Mg2ZnO3 (P-3m1, #164), under biaxial strain of +1% in the (0001) plane / DFT-LDA (remark: without LO-TO splitting) / top optical phonon 623 cm-1
fluorite-type lutetium dihydride (Fm-3m, #225), +1% biaxial (111) strain at constant perpendicular cell length / r²SCAN (remark: without LO-TO splitting) / top optical phonon 1209 cm-1; vs experiment: unstrained LuH2 (Fm-3m): highest zone-centre phonon = 1200 cm⁻¹ (powder, Raman spectroscopy)
zinc-blende ZnO, +3% biaxial (111) strain at constant perpendicular cell length / PET-OMat-S (machine-learned potential) (remark: without LO-TO splitting) / top optical phonon 328 cm-1; vs experiment: unstrained ZnO (P63mc): highest zone-centre phonon = 551.7 cm⁻¹ (single crystal, 10 K, inelastic neutron scattering)
Sr2ZnN2 (I4/mmm, #139), under biaxial strain of +2% in the (001) plane / PET-MAD-S 1.6 (machine-learned potential) (remark: without LO-TO splitting) / top optical phonon 684 cm-1